formula & space group & case & expt. & theory & remark & mean atomic volume [Å3/atom] \\
\hline
MoFeGa & I4mm & - & - & PBEsol & doubtful & 13.0 \\
NbW2Mo & Imm2 & - & - & PBE & - & 16.4 \\
Ti4InAlC2 & P-6m2 & (0001) in-plane biaxial strain of -3% & - & PBE & - & 13.9 \\
BaZrO2Se & P4/mmm & at 10 GPa & - & PET-MAD-S 1.6 (machine-learned potential) & - & 18.0 \\
In2Al4NP5 & Cm & +1.5% uniaxial strain along [100] & - & PET-OMat-S (machine-learned potential) & - & 20.8 \\
Cd2SSe & Cm & - & - & vdW-DF-C09 & - & 26.8 \\
SrPbZr2O6 & I-42m & +3% [100] uniaxial strain & - & SevenNet-0 (machine-learned potential) & - & 14.7 \\
CuMn2InTe4 & I-42m & - & - & MACE-MPA-0 (machine-learned potential) & - & 31.9 \\
HfZrGe2 & Pmmn & - & - & WC & - & 18.7 \\
CoPd & Pm-3m & - & - & revPBE & - & 13.8 \\
hexagonal Na3Bi & P63/mmc & - & - & PBEsol+D4 & - & 30.1 \\
greenockite (CdS) & - & at 2 GPa & CdS (P63mc) at ambient pressure: volume = 25.12 Å³/atom (diffraction) & PET-MAD-S 1.6 (machine-learned potential) & - & 24.6 \\
ScInN2 & P4/mmm & - & - & PBEsol & - & 11.9 \\
Ge2Si3 & Imm2 & - & - & PET-OMat-S (machine-learned potential) & - & 21.6 \\
Te & Pm-3m & (110) in-plane biaxial strain of +0.75% & unstrained Te (P3221): volume = 33.77 Å³/atom (diffraction) & PBEsol & - & 31.5 \\
SnGe3Si2N8 & Pm & - & - & PBE & - & 12.6 \\
Y3InN4 & R-3m & - & - & SevenNet-l3i5 (machine-learned potential) & - & 14.4 \\
PtCoOSe & R3m & - & - & MACE-MPA-0 (machine-learned potential) & doubtful: it relaxed to a cell whose proportions differ from the given one's by over 8% & 14.9 \\
MoSSe & P-6m2 & - & - & MACE-MPA-0+D3(BJ) (machine-learned potential) & - & 19.0 \\
Pb3In2S6 & P3m1 & - & - & rev-vdW-DF2 & - & 28.8 \\
HfZr2TiSi4 & Pm & +2% [001] uniaxial strain & - & PET-OMat-S (machine-learned potential) & - & 17.1 \\
Sn2SSe & Pmm2 & - & - & PBEsol & - & 25.1 \\
Hf3TiSe8 & C2/m & - & - & LDA & - & 22.6 \\
Nb3AlN4 & Pm-3m & - & - & r2SCAN & - & 10.6 \\
K2SiF6 & Fm-3m & (111) in-plane biaxial strain of +0.5% & unstrained K2SiF6 (Fm-3m): volume = 14.99 Å³/atom (diffraction) & PET-MAD-S 1.6+D3(BJ) (machine-learned potential) & - & 14.2 \\
K4AgInH8 & Cmmm & - & - & WC & - & 19.3 \\
Ta4NbC5 & R-3m & (0001) in-plane biaxial strain of +1% & - & SevenNet-0 (machine-learned potential) & - & 11.4 \\
Al4GeSiS10 & Pmn21 & - & - & PBE & - & 21.9 \\
HfTi2VO8 & Pm & +2.4% [100] uniaxial strain & - & PBEsol & - & 10.8 \\
ScSr2VO6 & P4/mmm & - & - & CHGNet 0.3.0 (machine-learned potential) & - & 12.8 \\
WTiO4 & Cmmm & - & - & PBE & - & 11.0 \\
HfVMn & Imma & - & - & WC & - & 14.7 \\